According to DFT-r2SCAN, Sb3Ga4P6As (R3m) has a mass density of 4.185 g/cm^3, a mean nearest-neighbour distance of 2.441 Å, an a-axis lattice constant of 3.853 Å, a cell length c of 83.78 Å and a mean Sb-site bond distance (CN = 4) of 2.879 Å.
When BaGe2 (I41/amd) is measured, the density is 5.6 g/cm³ (alpha-ThSi2 type, high-pressure phase, measured density) and a = 4.755, c = 14.731 Å (diffraction). At the DFT-r2SCAN level, ThSi2-type BaGe2 (I41/amd) shows a mass density of 5.552 g/cm^3, a mean nearest-neighbour distance of 2.775 Å, an a-axis lattice constant of 4.794 Å, a cell length c of 14.71 Å and an average distance from the Ge site to its first coordination shell of 2.447 Å.